Formula, Symmetry, Case, Functional, Remark, Result, experiment
CsRb₂KH₄, P4/mmm, -, PBEsol, -, electron effective mass m* 0.51 m₀, -
Mo₃S₃Se₂Te, P3m1, -0.8% uniaxial strain along [1-100], GFN1-xTB (tight binding), doubtful: it relaxed to a cell whose proportions differ from the given one's by over 8%, lowest Γ-point phonon frequency excluding acoustic modes (imaginary reported as negative) 19.86 cm-1, -
Sc2Se3, Immm, -, HSE06, -, computed band gap 1.49 eV, Sc2Se3 (Fddd): band gap 2.13 eV
YTi2Ir2, Fmmm, -, HSE06, -, computed band gap 0.00 eV, -
RbGaF₄, P4/mmm, -, PET-MAD-S 1.6 (machine-learned potential), -, Voigt–Reuss–Hill shear modulus 23.52 GPa; E_Hill 62.35 GPa; C11 159.7 GPa; C12 21.70 GPa; C13 23.75 GPa; C33 92.91 GPa, -
β-PbO2, P42/mnm, +1.2% biaxial strain in the (100) plane, HSE06, -, computed band gap 0.25 eV, "unstrained PbO2 (β, P42/mnm): optical gap 1.7 eV"
CsKSe, P4₂/mmc, -, MACE-MPA-0 (machine-learned potential), -, Voigt–Reuss–Hill shear modulus 9.71 GPa; E_Hill 24.82 GPa; C11 32.14 GPa; C12 12.78 GPa; C13 10.63 GPa; C33 34.71 GPa, -
Mn₂AuGe, P4/mmm, -, AM05, -, atomic volume 13.8 Å3/atom, -
KSeO₂F, P2₁/m, -0.8% uniaxial strain along [100], OFR2, -, strain energy 0.198 meV/atom; applied uniaxial stress (σ > 0 for tension) -0.368 GPa, -
Mg₂RuGa₃, R3̄m, -1% biaxial strain in the (0001) plane, r2SCAN, -, strain component in the direction normal to (0001) 0.542 %, -
Na₃BiS₄, I4̄3m, -, MACE-MPA-0 (machine-learned potential), -, C11 31.93 GPa; C12 9.26 GPa; C44 -1.20 GPa, -
Fe₂Co₃Pd, P4mm, on the lattice of Fe2Co3Ni, GAM, -, "near-Fermi-level density of states (DOS, window half-width ≈ 0.2 eV) 1.021 states/eV per atom; spin polarisation near the Fermi level -72.46 %; largest on-site spin moment 2.892 μB", -
AlSc2In, Pmmm, -, PBEsol, -, "near-Fermi-level density of states (DOS, window half-width ≈ 0.2 eV) 0.878 states/eV per atom; average Fermi velocity 2.661 10⁵ m/s; Voigt–Reuss–Hill shear modulus 44.78 GPa; E_Hill 112.6 GPa; Drude ħω_p (rms average over x, y and z) 3.407 eV; directionally averaged resistivity–mean free path product 15.65 10⁻¹⁶ Ω m²", -
AcRhH₆, R3̄m, -, HSE06, -, computed minimum direct band gap 3.417 eV, -
Pd₄AlGa₃, Im3̄m, -, PBEsol, doubtful, ΔH_mix relative to PdAl (Pm3̄m) and PdGa (Pm3̄m) 7.746 meV/atom, -
Ni₆Cu₂C, Fm3̄m, on the lattice of Ni6Zn2C, HSEsol, -, "near-Fermi-level density of states (DOS, window half-width ≈ 0.2 eV) 0.323 states/eV per atom", -
IrCuMg₄, P4/mmm, on the lattice of IrCuIn4, PBEsol, -, bulk resistivity at room temperature 7.0 μΩ cm, -
CaLaTi₄Ir₆, I4/mmm, -, PET-MAD-S 1.6 (machine-learned potential), -, aggregate shear-wave velocity VS 2.198 km/s; Debye temperature from elastic constants 284.8 K, -
GaS, R3̄m, -1.5% uniaxial strain along [0001], rev-vdW-DF2, -, "lowest Γ-point phonon frequency excluding acoustic modes (imaginary reported as negative) 73.13 cm-1; lattice thermal conductivity at 300 K, averaged over x, y and z 18.66 W m-1 K-1; κ_lat ⊥ c at 300 K 26.32 W m-1 K-1; directionally averaged lattice thermal conductivity at 300 K without isotope scattering 19.55 W m-1 K-1", "unstrained GaS (P63/mmc): thermal conductivity 10 W/(m K) (single crystal, in the basal plane, 295 K, steady-state heat flow)"
In₄AuSb₅, Imm2, -, HSE06, -, atomic volume 33.8 Å3/atom, -
TaNiIr2, I-4m2, -, MS-B86bl, -, "near-Fermi-level density of states (DOS, window half-width ≈ 0.2 eV) 1.155 states/eV per atom; average Fermi velocity 2.008 10⁵ m/s", -
RbCu₄S₃, P4/mmm, -, PBEsol, -, basal-plane resistivity due to electron-phonon scattering at 300 K 47.52 μΩ cm; 300 K lattice-scattering resistivity along c 376.5 μΩ cm; electron-phonon coupling constant λ 0.252; electron mean free path at 300 K 4.582 nm, -
CaSnAs₂, I4̄2d, -, r2SCAN+D3(BJ)-ATM, doubtful, average high-frequency dielectric constant 9.450; polarization-averaged long-wavelength refractive index 3.074, -
CdSbP, C2, +1.5% uniaxial strain along [100], B3LYP, -, lowest Γ-point phonon frequency excluding acoustic modes (imaginary reported as negative) 47.76 cm-1, -
Cs₄RbCuO₂Te, P4/mmm, +3.38% shear strain between [110] and [001], HSE06, -, computed minimum direct band gap 1.978 eV; strain energy 0.728 meV/atom; shear stress σs 0.187 GPa, -
RbNaZn2P2, P4mm, -, PBEsol, -, directionally averaged hole effective mass (harmonic mean) 0.455 m₀; Voigt–Reuss–Hill shear modulus 17.12 GPa; E_Hill 42.92 GPa; C11 90.92 GPa; C12 13.14 GPa, -
MgSnCl₆, R3̄, -, PET-MAD-S 1.6 (machine-learned potential), -, formation enthalpy -1.46 eV atom⁻¹, -
Ba2Ca4P2SbAs, I4mm, -, r2SCAN, -, atomic volume 37.5 Å3/atom, -
Sc2MoZn, P4/mmm, -, optB86b-vdW, -, "near-Fermi-level density of states (DOS, window half-width ≈ 0.2 eV) 1.218 states/eV per atom; average Fermi velocity 3.430 10⁵ m/s", -
Ga₄Te₃Se, P3m1, +1.5% shear strain between [0001] and [11-20], HSE06+D3, -, lowest Γ-point phonon frequency excluding acoustic modes (imaginary reported as negative) 14.09 cm-1, -
WS, I41md, -, r2SCAN, -, "near-Fermi-level density of states (DOS, window half-width ≈ 0.2 eV) 0.633 states/eV per atom; average Fermi velocity 4.602 10⁵ m/s; Drude ħω_p (rms average over x, y and z) 5.648 eV; intraband plasma frequency ωp (E ∥ ab) 6.370 eV; free-carrier plasma energy in the c direction 3.816 eV; directionally averaged resistivity–mean free path product 8.556 10⁻¹⁶ Ω m²", -
In2GaAlO6, P-6m2, +0.8% biaxial strain in the (0001) plane, PET-OMAD-S (machine-learned potential), -, strain energy 1.392 meV/atom; half-trace of the in-plane stress tensor (compression negative) 2.431 GPa, -